Simulation summary

With PET-MAD-S 1.6 (machine-learned potential), we obtain for Al2PtRu [P4/mmm] an elastic stiffness coefficient c44 of 122.4 GPa, a Hill-averaged Poisson ratio of 0.257, an aggregate compressional wave velocity VP of 5.687 km/s, an aggregate shear-wave velocity VS of 3.251 km/s and a θD from the mean sound velocity of 449.5 K.
Calculations on SnNi3Ca2 [R-3m] with SevenNet-l3i5 (machine-learned potential) yield an elastic stiffness coefficient c44 of 29.69 GPa, a Hill-averaged Poisson ratio of 0.325, an aggregate compressional wave velocity VP of 4.615 km/s, an aggregate shear-wave velocity VS of 2.353 km/s and a θD from the mean sound velocity of 300.0 K.
Calculations on Zn5CdS3Se3 [P3m1] with PET-OMat-S (machine-learned potential) yield an elastic stiffness coefficient c44 of 23.53 GPa, a Hill-averaged Poisson ratio of 0.299, an aggregate compressional wave velocity VP of 4.498 km/s, an aggregate shear-wave velocity VS of 2.407 km/s and a θD from the mean sound velocity of 282.0 K.
With PET-MAD-S 1.6 (machine-learned potential), we obtain for BaMgAg2Al [I-4m2] an elastic stiffness coefficient c44 of 22.79 GPa, a Hill-averaged Poisson ratio of 0.348, an aggregate compressional wave velocity VP of 3.558 km/s, an aggregate shear-wave velocity VS of 1.717 km/s and a θD from the mean sound velocity of 196.4 K.
Calculations on Hg3MgS4 [I-42m] with MACE-MPA-0 (machine-learned potential) yield an elastic stiffness coefficient c44 of 25.56 GPa, a Hill-averaged Poisson ratio of 0.351, an aggregate compressional wave velocity VP of 3.451 km/s, an aggregate shear-wave velocity VS of 1.653 km/s and a θD from the mean sound velocity of 186.6 K.
With MACE-MPA-0 (machine-learned potential), we obtain for Ni2HfGe2 [I4/mmm] an elastic stiffness coefficient c44 of 63.40 GPa, a Hill-averaged Poisson ratio of 0.357, an aggregate compressional wave velocity VP of 4.774 km/s, an aggregate shear-wave velocity VS of 2.254 km/s and a θD from the mean sound velocity of 308.2 K.
With PET-MAD-S 1.6 (machine-learned potential), we obtain for Al3Ga3B2As8 [R3m] an elastic stiffness coefficient c44 of 44.86 GPa, a Hill-averaged Poisson ratio of 0.235, a calculated Vickers hardness (empirical relation) of 7.470 GPa, an aggregate compressional wave velocity VP of 5.564 km/s, an aggregate shear-wave velocity VS of 3.276 km/s and a θD from the mean sound velocity of 394.9 K.
Calculations on SnPdMg5 [P4/mmm] with PET-OMat-S (machine-learned potential) yield an elastic stiffness coefficient c44 of 34.88 GPa, a Hill-averaged Poisson ratio of 0.289, an aggregate compressional wave velocity VP of 4.767 km/s, an aggregate shear-wave velocity VS of 2.595 km/s and a θD from the mean sound velocity of 309.5 K.
With GGA-PBEsol, we obtain for GaZnMg [I4mm] an elastic stiffness coefficient c44 of 16.01 GPa, a polarization-averaged intraband plasma energy of 9.639 eV, an ab-plane unscreened plasma frequency of 10.04 eV, a free-carrier plasma energy in the c direction of 8.794 eV, a ρ × λ (directional average) of 7.606 10⁻¹⁶ Ω m² and an in-plane ρλ product of 7.037 10⁻¹⁶ Ω m².
With PET-OMAD-S (machine-learned potential), we obtain for Tl2PBi [I-42d] an elastic stiffness coefficient c44 of 19.18 GPa, a Hill-averaged Poisson ratio of 0.344, an aggregate compressional wave velocity VP of 2.622 km/s, an aggregate shear-wave velocity VS of 1.279 km/s and a θD from the mean sound velocity of 133.4 K.
Calculations on ZnMoSc2 [P4/mmm] with MACE-MPA-0 (machine-learned potential) yield an elastic stiffness coefficient c44 of 34.97 GPa and a Hill-averaged Poisson ratio of 0.393.
With PET-OMat-S (machine-learned potential), we obtain for Ba4AuZn [P4/mmm] an elastic stiffness coefficient c44 of 7.14 GPa, a Hill-averaged Poisson ratio of 0.260, an aggregate compressional wave velocity VP of 2.307 km/s, an aggregate shear-wave velocity VS of 1.313 km/s and a θD from the mean sound velocity of 123.9 K.
With MACE-MPA-0 (machine-learned potential), we obtain for Zn2SrP2 [I4/mmm] an elastic stiffness coefficient c44 of 1.05 GPa and a Hill-averaged Poisson ratio of 0.400.
With MACE-MPA-0 (machine-learned potential), we obtain for Sc2LaNSe2 [P-3m1] an elastic stiffness coefficient c44 of 68.06 GPa, a Hill-averaged Poisson ratio of 0.250, an aggregate compressional wave velocity VP of 5.316 km/s, an aggregate shear-wave velocity VS of 3.069 km/s and a θD from the mean sound velocity of 377.6 K.
Experimentally, RuAl2 (orthorhombic TiSi2 type, Fddd) has a Debye temperature of 520 K (ceramic, from elastic constants, ultrasonic pulse echo). With PET-OMAD-S (machine-learned potential), we obtain for RuAl2 [I4/mmm] an elastic stiffness coefficient c44 of 146.8 GPa, a Hill-averaged Poisson ratio of 0.231, an aggregate compressional wave velocity VP of 7.038 km/s, an aggregate shear-wave velocity VS of 4.163 km/s and a θD from the mean sound velocity of 574.3 K.
Calculations on NbAgK2O4 [I-4] with MACE-MPA-0 (machine-learned potential) yield an elastic stiffness coefficient c44 of 17.95 GPa, a Hill-averaged Poisson ratio of 0.356, an aggregate compressional wave velocity VP of 3.923 km/s, an aggregate shear-wave velocity VS of 1.855 km/s and a θD from the mean sound velocity of 227.1 K.
With MACE-MPA-0 (machine-learned potential), we obtain for Cr2HfSiC4 [P3m1] an elastic stiffness coefficient c44 of 54.74 GPa, a Hill-averaged Poisson ratio of 0.371, an aggregate compressional wave velocity VP of 5.893 km/s, an aggregate shear-wave velocity VS of 2.670 km/s and a θD from the mean sound velocity of 395.9 K.
Calculations on TaRh2Ru [P4/mmm] with PET-OMat-S (machine-learned potential) yield an elastic stiffness coefficient c44 of 177.0 GPa, a Hill-averaged Poisson ratio of 0.277, an aggregate compressional wave velocity VP of 5.623 km/s, an aggregate shear-wave velocity VS of 3.123 km/s and a θD from the mean sound velocity of 422.2 K.
With HSE06 hybrid DFT, we obtain for AlTiIrTa [F-43m] (remark: not the ground state) an elastic stiffness coefficient c44 of 128.0 GPa, a maximum site-projected spin moment of 1.830 μB, a Hill-averaged Poisson ratio of 0.270, an aggregate compressional wave velocity VP of 5.437 km/s, an aggregate shear-wave velocity VS of 3.053 km/s and a θD from the mean sound velocity of 404.9 K.
With PET-OMat-S (machine-learned potential), we obtain for Hf3AgGa2 [P4/mmm] an elastic stiffness coefficient c44 of 69.90 GPa, a Hill-averaged Poisson ratio of 0.343, an aggregate compressional wave velocity VP of 3.711 km/s, an aggregate shear-wave velocity VS of 1.815 km/s and a θD from the mean sound velocity of 228.6 K.
Calculations on Nb2Ru3In [P4/mmm] with PET-MAD-S 1.6 (machine-learned potential) yield an elastic stiffness coefficient c44 of 64.13 GPa, a Hill-averaged Poisson ratio of 0.323, an aggregate compressional wave velocity VP of 5.085 km/s, an aggregate shear-wave velocity VS of 2.602 km/s and a θD from the mean sound velocity of 342.2 K.
Calculations on VW3N4 [P3m1] with PET-OMat-S (machine-learned potential) yield an elastic stiffness coefficient c44 of 32.42 GPa, a Hill-averaged Poisson ratio of 0.406, an aggregate compressional wave velocity VP of 5.496 km/s, an aggregate shear-wave velocity VS of 2.185 km/s and a θD from the mean sound velocity of 325.2 K.
Measurements on Pt2LaSi (Cmcm) find a Debye temperature of 225 K (polycrystal, calorimetric, low-temperature specific heat). Calculations on Pt2LaSi [R-3m] with PET-OMAD-S (machine-learned potential) yield an elastic stiffness coefficient c44 of 15.40 GPa, a Hill-averaged Poisson ratio of 0.395, an aggregate compressional wave velocity VP of 3.686 km/s, an aggregate shear-wave velocity VS of 1.537 km/s and a θD from the mean sound velocity of 190.8 K.
Calculations on ZnHfO3 [R3c] with SevenNet-l3i5 (machine-learned potential) yield an elastic stiffness coefficient c44 of 69.98 GPa, a Hill-averaged Poisson ratio of 0.288, an aggregate compressional wave velocity VP of 5.460 km/s, an aggregate shear-wave velocity VS of 2.980 km/s and a θD from the mean sound velocity of 433.6 K.